Computed values

MgZn4O5 in I-4 was studied in GGA-PBEsol, where its formation energy per atom equals -1.70 eV per atom. Within PET-MAD-S 1.6 (machine-learned potential), CdMg2S4Sn in #160 is found to have a V/N of 20.0 Å3/atom. CaF2-type NiSi2 (+1% [110] uniaxial strain) was studied in GGA-PBEsol, where its N(E) within ~0.2 eV of E_F equals 0.298 states/eV per atom, its average electron speed at the Fermi level equals 6.550 10⁵ m/s, its directionally averaged bare plasma frequency equals 5.547 eV, its directionally averaged resistivity–mean free path product equals 12.80 10⁻¹⁶ Ω m², its elastic strain energy equals 0.460 meV per atom and its uniaxial stress (tension positive) equals 1.348 GPa. Measurements on unstrained NiSi2 (Fm-3m) find a plasma energy of 4.6 eV. Within rev-vdW-DF2, Pd2TaV in #99 is found to have a V/N of 15.3 Å3/atom. F3SSe2Y3 in #155 was studied in HSE, where its theoretical E_g equals 2.47 eV. Within LDA, SbScSe3 in #11 (+1% [100] uniaxial strain) is found to have a V/N of 25.1 Å3/atom. Within LDA, Zr2N in R-3m is found to have a N(E) within ~0.2 eV of E_F of 0.664 states/eV per atom and an average electron speed at the Fermi level of 4.090 10⁵ m/s. Within LDA, Ge3Al5 in Cmmm is found to have a V/N of 16.6 Å3/atom. Within HSE, Al3CoTa2 in #166 (-0.5% [11-20] uniaxial strain) (remark: without LO-TO splitting) is found to have a highest phonon wavenumber at q = 0 (without LO–TO splitting) of 554 1/cm. Within r2SCAN+D3(BJ), AlGaSTe in #156 ((0001) in-plane biaxial strain of -2.4%) is found to have a strain along the (0001) plane normal of 1.716 %. O6Pd2PtRe in #65 was studied in GGA-PBEsol (remark: without LO-TO splitting), where its highest phonon wavenumber at q = 0 (without LO–TO splitting) equals 619 1/cm. Cu6SSe3 in #146 was studied in GGA-PBEsol, where its N(E) within ~0.4 eV of E_F equals 0.655 states/eV per atom, its G_H equals 22.87 GPa, its Hill Young's modulus E_H equals 63.09 GPa, its maximum zone-centre vibrational frequency of the computational cell equals 271.7 1/cm, its alloy formation enthalpy from the R32 parent compounds Cu3S2 and Cu3Se2 equals 3.082 meV per atom and its Hill-averaged Poisson ratio equals 0.379. As3In7N3Sb in #44 was studied in r²SCAN, where its V/N equals 22.9 Å3/atom. IrNi3Y2 in #166 (using the Sc2IrNi3 cell parameters) was studied in r²SCAN, where its average nearest-neighbour interatomic distance equals 2.578 angstrom and its average Y-site bond length (16 nearest neighbors) equals 2.928 angstrom. Rh10ScZr in #12 was studied in MACE-MPA-0 (machine-learned potential), where its formation energy per atom equals -0.40 eV per atom. Within PBE0, Bi2O2Se in #139 is found to have a theoretical E_g^dir of 2.845 eV. Within HISS, CrTiSiC3 in P3m1 (on the lattice of WTiSiC3) is found to have a net magnetization of 0.33 μB/atom. PtRh3 in #139 was studied in PBEsol+DMFT, where its largest paramagnetic-state d-shell local moment at long times equals 0.157 μB, its largest instantaneous d-shell magnetic moment equals 1.318 μB and its effective mass enhancement equals 1.201. Ge5SSe2Te2 in #160 was studied in r²SCAN (remark: doubtful: it relaxed to a cell whose proportions differ from the given one's by over 8%), where its θ_D from elastic constants equals 225.9 K. Within HSE, As3BN4 in #215 (using the In3BN4 cell parameters) (remark: without LO-TO splitting) is found to have a highest phonon wavenumber at q = 0 (without LO–TO splitting) of 706 1/cm. Au2AgCuIn2 in C2 was studied in r²SCAN (remark: without LO-TO splitting), where its highest phonon wavenumber at q = 0 (without LO–TO splitting) equals 210 1/cm. Within r²SCAN, Br6KPbTl in #149 is found to have a direction-averaged optical dielectric constant of 3.562 and a zero-frequency electronic refractive index (directional average) of 1.887. Within PET-OMat-S (machine-learned potential), NbZr3Ti2N6 in P-3m1 is found to have a stiffness matrix element C44 of 161.9 GPa, a Hill-averaged Poisson ratio of 0.281, a longitudinal acoustic velocity (polycrystalline average) of 7.914 km/s, a transverse elastic wave velocity in the polycrystal of 4.364 km/s and a θ_D from elastic constants of 648.8 K. Within HSE, Ga4InN5 in #71 is found to have a formation energy per atom of 0.04 eV per atom. Within PET-OMat-S (machine-learned potential), K2NaBi in F-43m is found to have a bulk modulus B_0 of 13 GPa. BeSe in #136 (-2% [001] uniaxial strain) was studied in GFN1-xTB (tight binding), where its lowest optical-branch frequency at the BZ center (negative for an imaginary mode) equals 57.03 1/cm. Within optB88-vdW, CaCuLa2 in #166 (remark: doubtful: it includes the strain energy of another functional's geometry) is found to have a formation energy per atom of 0.04 eV per atom. Within r²SCAN, Zn2SnSeS3 in Cm is found to have an electron effective mass of 0.25 m_0. Within r²SCAN, Ba8P3Sb in #38 is found to have a V/N of 37.9 Å3/atom. Within GGA-PBEsol, NbRuIrCo in Pmmm (+0.8% biaxial strain in the (001) plane) is found to have a V/N of 13.7 Å3/atom. Within rMS-RPBEl, BiCu2LaO2Se2 in #99 is found to have a theoretical E_g of 0.24 eV. AsSc2 in #129 was studied in GGA-PBEsol, where its V/N equals 19.2 Å3/atom.